Simulation summary

r²SCAN gives C40 TaSi2 in P6222 an elastic shear modulus of 157 GPa and a modulus of elasticity in tension of 371 GPa. In experiments on it, the shear modulus is 151 GPa (295 K, resonant ultrasound spectroscopy) and the Young's modulus is 359 GPa (295 K, resonant ultrasound spectroscopy).
r²SCAN gives Mg₂SnSiN₄ in #121 an elastic shear modulus of 87 GPa and a modulus of elasticity in tension of 221 GPa.